formula & symmetry & method & remark & result & expt. \\
\hline
HfSn2GeO8 & Cm & SevenNet-0 (machine-learned potential) & - & shear modulus (Hill average) 47.83 GPa; Young's modulus (Hill average) 129.8 GPa; Poisson's ratio (Hill average) 0.357; longitudinal speed of sound in a polycrystal 5.808 km/s; transverse speed of sound in a polycrystal 2.741 km/s; elastic Debye temperature 386.6 K & - \\
monoclinic Al1 In7 P6 Sb2 & Pm, #6 & PET-OMat-S (machine-learned potential) & - & shear modulus (Hill average) 27.17 GPa; Young's modulus (Hill average) 69.39 GPa; Poisson's ratio (Hill average) 0.277; Vickers hardness (empirical estimate) 4.103 GPa; longitudinal speed of sound in a polycrystal 4.339 km/s; transverse speed of sound in a polycrystal 2.410 km/s & - \\
hexagonal Ag3 In3 Mg2 & P$\bar{6}$m2, #187 & PET-OMat-S (machine-learned potential) & - & shear modulus (Hill average) 14.01 GPa; Young's modulus (Hill average) 38.48 GPa; elastic constant C11 57.07 GPa; elastic constant C12 39.92 GPa; elastic constant C13 45.86 GPa; elastic constant C33 98.58 GPa & - \\
hexagonal Al1 Ga1 In2 Se6 & P$\bar{6}$m2, #187 & PBE & doubtful & shear modulus (Hill average) 18.91 GPa; Young's modulus (Hill average) 51.07 GPa; elastic constant C11 78.27 GPa; elastic constant C12 59.79 GPa; elastic constant C13 32.01 GPa; elastic constant C33 106.9 GPa & - \\
CuPt-ordered GaAlAs$_2$ & - & SevenNet-0 (machine-learned potential) & - & shear modulus (Hill average) 30.12 GPa; Young's modulus (Hill average) 77.94 GPa; Poisson's ratio (Hill average) 0.294; Vickers hardness (empirical estimate) 4.548 GPa; longitudinal speed of sound in a polycrystal 4.881 km/s; transverse speed of sound in a polycrystal 2.638 km/s & - \\
rhombohedral Al2 Bi1 O6 Ru1 & R3, #146 & PET-OMat-S (machine-learned potential) & - & shear modulus (Hill average) 75.21 GPa; Young's modulus (Hill average) 195.8 GPa; elastic constant C11 307.5 GPa; elastic constant C12 140.0 GPa; elastic constant C13 91.80 GPa; elastic constant C33 239.8 GPa & - \\
rhombohedral C2 Hf1 Si1 & R3m, #160 & PET-OMat-S (machine-learned potential) & - & shear modulus (Hill average) 54.40 GPa; Young's modulus (Hill average) 146.5 GPa; elastic constant C11 272.4 GPa; elastic constant C12 87.69 GPa; elastic constant C13 94.88 GPa; elastic constant C33 343.0 GPa & - \\
tetragonal O4 Ta1 Ti1 & P$\bar{4}$2$_1$m, #113 & MACE-MPA-0 (machine-learned potential) & - & shear modulus (Hill average) 76.89 GPa; Young's modulus (Hill average) 203.7 GPa; elastic constant C11 245.3 GPa; elastic constant C12 180.5 GPa; elastic constant C13 145.4 GPa; elastic constant C33 313.7 GPa & - \\
ZrMoS4 & P-6m2 & GFN1-xTB (tight binding) & doubtful: it relaxed to a cell whose proportions differ from the given one's by over 8% & shear modulus (Hill average) 20.22 GPa; Young's modulus (Hill average) 53.87 GPa; elastic constant C11 128.3 GPa; elastic constant C12 55.00 GPa; elastic constant C13 17.11 GPa & - \\
trigonal B1 In1 Sb2 & P3m1, #156 & PET-OMat-S (machine-learned potential) & - & shear modulus (Hill average) 16.20 GPa; Young's modulus (Hill average) 43.69 GPa; elastic constant C11 60.71 GPa; elastic constant C12 28.12 GPa; elastic constant C13 50.82 GPa; elastic constant C33 93.54 GPa & - \\
cubic Co4 Ti1 W1 & F$\bar{4}$3m, #216 & EAM (force field) & - & shear modulus (Hill average) 75.81 GPa; Young's modulus (Hill average) 201.2 GPa; elastic constant C11 273.3 GPa; elastic constant C12 154.1 GPa; elastic constant C44 89.05 GPa; Poisson's ratio (Hill average) 0.327 & - \\
rhombohedral Ga1 In1 Se2 & R3m, #160 & MACE-MPA-0+D3(BJ) (machine-learned potential) & - & shear modulus (Hill average) 17.32 GPa; Young's modulus (Hill average) 43.33 GPa; elastic constant C11 76.00 GPa; elastic constant C12 26.09 GPa; elastic constant C13 8.80 GPa; elastic constant C33 40.66 GPa & - \\
Ta2WMoP4 & P3m1 & PET-OMat-S (machine-learned potential) & - & shear modulus (Hill average) 132.9 GPa; Young's modulus (Hill average) 328.5 GPa; elastic constant C11 312.9 GPa; elastic constant C12 119.0 GPa; elastic constant C13 143.1 GPa; elastic constant C33 472.4 GPa & - \\
cubic Co2 Si1 & Fm$\bar{3}$m, #225 & SevenNet-l3i5 (machine-learned potential) & - & shear modulus (Hill average) 70.72 GPa; Young's modulus (Hill average) 188.7 GPa; elastic constant C11 285.5 GPa; elastic constant C12 141.4 GPa; elastic constant C44 69.86 GPa & Co2 Si1 (Pnma): Young's modulus 150 GPa \\
NaLaZr2O6 & P4/mmm & PBE & - & shear modulus (Hill average) 75.30 GPa; Young's modulus (Hill average) 194.8 GPa; elastic constant C11 291.5 GPa; elastic constant C12 62.70 GPa; elastic constant C13 98.95 GPa & - \\
C15 TaV2 & Fd-3m & PET-OMAD-S (machine-learned potential) & - & shear modulus (Hill average) 48.57 GPa; Young's modulus (Hill average) 133.6 GPa; elastic constant C11 250.5 GPa; elastic constant C12 142.6 GPa; elastic constant C44 45.27 GPa; Poisson's ratio (Hill average) 0.375 & shear modulus 47.8 GPa (10 K, resonant ultrasound spectroscopy), Poisson's ratio 0.375 (300 K, resonant ultrasound spectroscopy); TaV2 (alloy, Im-3m): Young's modulus 143.8 GPa (295 K, resonant ultrasound spectroscopy) \\
WVSi4 & I41/amd & MACE-MPA-0 (machine-learned potential) & - & shear modulus (Hill average) 152.7 GPa; Young's modulus (Hill average) 376.9 GPa; elastic constant C11 458.4 GPa; elastic constant C12 94.14 GPa; elastic constant C13 125.0 GPa; elastic constant C33 529.4 GPa & - \\
monoclinic Nb1 Si2 Zr1 & P2$_1$/m, #11 & PET-OMat-S (machine-learned potential) & - & shear modulus (Hill average) 96.56 GPa; Young's modulus (Hill average) 241.2 GPa & - \\
tetragonal Al4 Cu1 Ir1 & P4/mmm, #123 & PET-OMAD-S (machine-learned potential) & - & shear modulus (Hill average) 51.75 GPa; Young's modulus (Hill average) 135.5 GPa; elastic constant C11 198.6 GPa; elastic constant C12 47.73 GPa; elastic constant C13 90.47 GPa; elastic constant C33 222.7 GPa & - \\
zinc-blende CdSe & F-43m & LDA & - & shear modulus (Hill average) 16.27 GPa; Young's modulus (Hill average) 44.64 GPa; energy relative to the wurtzite structure -1.80 meV/atom & CdSe (F-43m): Young's modulus 53 GPa (film, on GaSb (211)B substrate, nanoindentation); CdSe (P63mc): shear modulus 15.3 GPa \\
rhombohedral Cd1 Li4 Pb1 Rh2 & R3m, #160 & MACE-MPA-0 (machine-learned potential) & - & shear modulus (Hill average) 19.36 GPa; Young's modulus (Hill average) 52.55 GPa; elastic constant C11 106.2 GPa; elastic constant C12 45.39 GPa; elastic constant C13 33.03 GPa; elastic constant C33 117.5 GPa & - \\
Sr5Zr3Si8 & C2 & SevenNet-0 (machine-learned potential) & - & shear modulus (Hill average) 28.05 GPa; Young's modulus (Hill average) 71.83 GPa & - \\
trigonal Mg1 Ni1 O2 & P$\bar{3}$m1, #164 & rigid-ion Morse (force field) & - & shear modulus (Hill average) 108.0 GPa; Young's modulus (Hill average) 270.2 GPa; highest zone-centre vibration of the computed cell 718.9 cm⁻¹; energy relative to the P3m1 order 0.056 meV/atom; Poisson's ratio (Hill average) 0.250; longitudinal speed of sound in a polycrystal 7.974 km/s & - \\
monoclinic Cd5 Hg1 S1 Te5 & Cm, #8 & Stillinger-Weber (force field) & - & shear modulus (Hill average) 20.97 GPa; Young's modulus (Hill average) 54.47 GPa; Poisson's ratio (Hill average) 0.299; longitudinal speed of sound in a polycrystal 3.449 km/s; transverse speed of sound in a polycrystal 1.847 km/s; elastic Debye temperature 192.9 K & - \\